DFT results

PBEsol run on Lu4O12Ti3 in #148, under 8 GPa pressure finished: computed VBM–CBM gap = 2.71 eV
PW91 run on rutile (O2Ti), under 12 GPa pressure finished: computed VBM–CBM gap = 1.87 eV [experiment: O2Ti (rutile, P42/mnm) at ambient pressure: band gap 3.0 eV (direct)]
revPBE+D3(BJ) run on AlAs5GaIn3 in #8 finished: computed VBM–CBM gap = 0.00 eV
HSE06 run on GeSb2Te4, isolated sheet, uniaxial ε = +4% along the shortest lattice translation (remark: doubtful: the step to a band edge, which was taken from another method's bands, may not hold here) finished: computed VBM–CBM gap = 0.28 eV
PBEsol+D3(BJ) run on CuIn2GeO6 in P-6m2, -1.5% biaxial strain in the (11-20) plane finished: computed VBM–CBM gap = 0.00 eV
optB88-vdW run on O5Ta2 in #25 finished: computed VBM–CBM gap = 1.88 eV [experiment: O5Ta2 (phase not stated): band gap 3.9 eV]
LDA run on ordered PbS0.5Se0.5 in #10, (010) plane strained biaxially by +2% (remark: doubtful: the gap is so narrow that the bands may be crossed or inverted) finished: computed VBM–CBM gap = 0.04 eV [experiment: unstrained PbS0.5Se0.5 (alloy, Fm-3m): band gap 0.33 eV (300 K)]
PBE run on orthorhombic tridymite (O2Si) in #20, uniaxial strain ∥ [001]: -1% finished: computed VBM–CBM gap = 5.60 eV [experiment: unstrained O2Si (amorphous, fused silica): band gap 9.0 eV (298 K)]
PBEsol run on Li7Mg in #187 finished: computed VBM–CBM gap = 0.00 eV
r²SCAN run on BaCaTi2O6 in P4/mmm, +1.6% uniaxial strain along [110], other dimensions held finished: computed VBM–CBM gap = 2.18 eV
LDA run on C3Ge3HfPb5 in #156 finished: computed VBM–CBM gap = 0.00 eV
mBJ run on AlN4Sc2Y in #25 finished: computed VBM–CBM gap = 1.28 eV